Computed values

Task: estimate the LDA result for rock-salt AgCl in Fm-3m.
Answer: electron effective mass m* 0.25 mₑ
Experiment gives it an electron mass of 0.43 m_e (polaron mass, cyclotron resonance).

Task: estimate the rVV10 result for yttrium monobromide in P-3m1, no. 164 (remark: doubtful: the cell is unstable against strain in DFT).
Answer: B_0 29 GPa

Task: estimate the r2SCAN result for Hg1 I2 N1 Sb1 in Amm2, no. 38.
Answer: hole eff. mass (directional harmonic avg.) 0.849 mₑ

Task: estimate the PBE result for tin(IV) nitride in I-43d, no. 220.
Answer: wavenumber of the lowest-lying optical phonon at the Brillouin zone centre (negative if imaginary) 76.24 cm^-1

Q: What does r2SCAN give for the barium hafnium lead oxide Ba2HfPbO6 in P4/mmm, no. 123?
A: The computed E_g (direct) is 0.844 eV.

Q: What does SevenNet-0 (machine-learned potential) give for As6 Ga2 In5 P1 in R3m, no. 160 (ε_biax = -1.5% in the (0001) plane)?
A: The E_strained − E_unstrained is 3.623 meV atom⁻¹ and the average of the two in-plane principal stresses (tension taken as positive) is -1.428 GPa.

Task: estimate the LAK result for the potassium scandium hafnium oxide KScHf2O6 in Amm2, no. 38 (remark: doubtful: it includes the strain energy of another functional's geometry).
Answer: formation enthalpy -3.5 eV per atom

Q: What does HSE06@PBE give for the indium gallium aluminum nitride In2Ga5AlN8 in Cm, no. 8 (ε_biax = +4.5% in the (100) plane)?
A: The computed E_g (direct) is 2.033 eV.

Task: estimate the GW (G0W0 from PBEsol) result for the sodium lithium iodide Na3LiI4 in P-43m, no. 215.
Answer: computed VBM–CBM gap 6.1 eV

Task: estimate the GFN1-xTB (tight binding) result for Ge3 Si1 in P63mc, no. 186.
Answer: mean atomic volume 24 Å3/atom

Task: estimate the LDA result for Bi4 Br1 O4 P1 in C2/m, no. 12 (remark: doubtful: the gap is so narrow that the bands may be inverted).
Answer: hole eff. mass (directional harmonic avg.) 0.359 mₑ

Task: estimate the RPBE result for LiCaIn2 intermetallic in F-43m, no. 216.
Answer: density of states within about 0.2 eV of the Fermi energy 0.580 states/eV per atom and average Fermi velocity 6.019 10⁵ m/s

Task: estimate the PBEsol result for alpha-lithium metaborate (uniaxially strained by -0.75% along [001]).
Answer: E_strained − E_unstrained 0.179 meV atom⁻¹ and stress along the uniaxial loading direction (positive for tension) -0.298 GPa

Task: estimate the LDA (VWN) result for dinickel germanide in Pnma, no. 62.
Answer: density of states within about 0.4 eV of the Fermi energy 0.467 states/eV per atom

Task: estimate the r2SCAN result for Cd2 Mg2 Se1 Te3 in Cm, no. 8 (uniaxially strained by +1.6% along [001]).
Answer: mean atomic volume 33 Å3/atom

Q: What does r2SCAN give for cesium manganese iodide in P63/mmc, no. 194?
A: The mean atomic volume is 41 Å3/atom.
Measurements on it find a volume of 40.42 Å³/atom (diffraction).

Q: What does PBE give for C1 N2 Nb4 Si1 in C2/m, no. 12 (ε_biax = +3% in the (001) plane)?
A: The mean atomic volume is 14 Å3/atom.

Q: What does SevenNet-0 (machine-learned potential) give for the titanium hafnium niobium oxide TiHf2NbO8 in Pmmm, no. 47 (ε_biax = +1.2% in the (100) plane)?
A: The E_strained − E_unstrained is 3.084 meV atom⁻¹ and the average of the two in-plane principal stresses (tension taken as positive) is 3.354 GPa.

Q: What does PBE give for Ge2S3Te in Ima2?
A: The D_calc is 4.686 g/cm3, the average nearest-neighbor distance is 2.484 Å, the lattice parameter a is 6.949 Å, the unit cell dimension b is 10.38 Å, the unit cell dimension c is 7.253 Å and the average Ge-site bond length (6 nearest neighbors) is 2.564 Å.

Q: What does PBE give for chalcopyrite magnesium silicon phosphide (uniaxially strained by -1.6% along [001])?
A: The computed VBM–CBM gap is 1.3 eV.
Experiment gives unstrained MgSiP2 (I-42d) a band gap of 2.2 eV.

Task: estimate the r2SCAN+D3(BJ) result for Al8 S3 Se3 Te2 in Cm, no. 8.
Answer: mean atomic volume 25 Å3/atom

Task: estimate the PET-OMAD-S (machine-learned potential) result for C1 Ge4 Si5 in I-4m2, no. 119 (ε_biax = -1% in the (001) plane).
Answer: E_strained − E_unstrained 1.884 meV atom⁻¹ and average of the two in-plane principal stresses (tension taken as positive) -1.652 GPa

Task: estimate the SevenNet-l3i5 (machine-learned potential) result for IrCu2Al in Cmmm.
Answer: wavenumber of the lowest-lying optical phonon at the Brillouin zone centre (negative if imaginary) 71.02 cm^-1

Q: What does TASK give for the tungsten molybdenum telluride WMo3Te8 in Pmm2, no. 25 (ε_biax = -0.8% in the (010) plane) (remark: doubtful)?
A: The electron effective mass m* is 0.49 mₑ.